r²SCAN+rVV10 predicts that Ge4Re3Te3 [Im-3m] has an elastic shear modulus of 107 GPa and a Young's modulus of elasticity of 257 GPa.

r²SCAN+rVV10 predicts that cubic TaSrO3 (face: (1 0 0), rich: Sr) has a γ_(100) (most stable termination, Sr-rich limit) of 0.53 J m⁻² and a Φ of the (100) surface (lowest-energy termination, Sr-rich limit) of 1.86 eV.

r2SCAN gives Hf5N6 [C2/m] a density of 11.90 g cm⁻³, an E_hull (compound itself excluded from the hull) of 11 meV/atom, an energy of cohesion of 7.39 eV atom⁻¹ and a density of states at the Fermi level of 0.22 per eV per atom.

HSE06 gives PtTb6Br10 [P-1] (remark: 4f levels left out) a calculated lowest direct bandgap of 1.19 eV and a calculated E_g (with SOC) of 1.02 eV.

r²SCAN+rVV10 predicts that BiSr4LiTe3 [Pmmn] has a total magnetic moment per atom of 0.0 μB/atom.

r2SCAN gives Rh5Nb [Cmmm] a calculated bandgap energy of 0.0 eV.

r2SCAN gives a neutral vacancy on the Be sublattice in Be2PI [I-42d] (under beryllium-rich conditions) a formation energy of 2.2 eV.

r2SCAN gives Zn3Ge7P6 [P-4m2] a calculated bandgap energy of 0.1 eV.

Experimentally, CoO2 (Cm) has a volume of 10.12 Å³/atom (diffraction). r2SCAN predicts that CdI2-type CoO2 has a volume of 10 Å³ per atom.

r²SCAN+rVV10 gives MoIn30YSe40S8 [P1] (remark: the magnetic order is undecided) a total magnetic moment per atom of 0.0 μB/atom.

r2SCAN predicts that WLaCaLiO6 [P-1] has a volume of 12 Å³ per atom.

r2SCAN predicts that BeAg24Sr7F48 [P1] has a density of 5.55 g cm⁻³, an E_hull (compound itself excluded from the hull) of 58 meV/atom and an energy of cohesion of 3.65 eV atom⁻¹.

r2SCAN gives BiNb4Ta [Pmmn] a volume of 21 Å³ per atom.

r²SCAN+rVV10 gives CsAlTeS [Cc] a density of 3.73 g cm⁻³, an E_hull (compound itself excluded from the hull) of 16 meV/atom and an energy of cohesion of 3.79 eV atom⁻¹.

r2SCAN predicts that Cu3FeS4 [I-42m] has a formation energy of -0.4 eV atom⁻¹.

As measured, CuSbS2 (Pnma) has a density of 4.959 g/cm³ (chalcostibite, natural mineral, specific gravity). rev-vdW-DF2 gives chalcostibite CuSbS2 [Pnma] a density of 4.99 g cm⁻³ and an E_hull (compound itself excluded from the hull) of 78 meV/atom.

the study of adsorption in HSE06+D4 (starting from r²SCAN's structures) predicts that the Al3Pt (010) surface [Cmcm] has an energy of adsorption of CO from the D4-corrected HSE06 hybrid functional of -1.22 eV.

r2SCAN gives InMgAs [P2_1/m] a compression modulus of 39 GPa.

r2SCAN gives pyrochlore Hf2Dy2O7 (remark: 4f moments left out) a total magnetic moment per atom of 0.0 μB/atom.

Experiment gives NiAs (P63/mmc) a formation enthalpy of -72 kJ/mol, or -0.373 eV/atom (hexagonal, 298 K). PBEsol gives nickeline (NiAs) a formation energy of -0.3 eV atom⁻¹.

a learned potential, in random cells that it relaxed and DFT didn't predicts that MoTaAgS4 [Cmcm] (pair: Mo Ta) has a chemical ordering energy from an ML potential on its own optimized structures, without DFT reoptimization of 12 meV/atom.

r2SCAN predicts that the (11-20) surface of Ni4ZnGa6Ge2 [R-3m] (no spin) has a specific surface energy of 1.0 J m⁻².

PBEsol predicts that RuHf2 [P-3m1] has a calculated bandgap energy of 0.0 eV.

HSE06 gives V4BeCa7O12 [P3m1] a volume of 12 Å³ per atom.

r2SCAN predicts that RuNi2Fe2Mn3Zr4 [Amm2] has a compression modulus of 123 GPa.

learned potential, on a structure that it relaxed and DFT didn't gives the AuPt3 (0001) surface [R-3m] an adsorption energy of CO predicted by a machine-learned interatomic potential on its own optimized structure, with no DFT optimization of -0.24 eV.

r2SCAN gives Au2Ti3N2 [P-3m1] a volume of 13 Å³ per atom.

r²SCAN+rVV10 gives Sc7Cs3S12 [P31m] an elastic shear modulus of 36 GPa and a Young's modulus of elasticity of 89 GPa.

r2SCAN predicts that TiAlYCaO6 [P-1] has a volume of 11 Å³ per atom.

PBEsol predicts that Nb5Ge3 [I4/mcm] has a formation energy of -0.6 eV atom⁻¹.

r²SCAN+rVV10 gives V3Te2Br4 [P-3m1] a formation energy of -1.0 eV atom⁻¹.

r²SCANh gives Mg15CaGe16AsN31 [P1] a total magnetic moment per atom of 0.0 μB/atom.